Calculated properties

Formula, Symmetry, System, Functional, Result, measured
GaP, -, -, revTPSS, volume 20.3 Å³/atom, volume 20.24 Å³/atom (diffraction)
C3Si, P3m1, +2.4% shear strain between [0001] and [1-100], GFN1-xTB (tight binding), energy relative to the unstrained cell 2.721 meV/atom; shear stress 4.370 GPa, -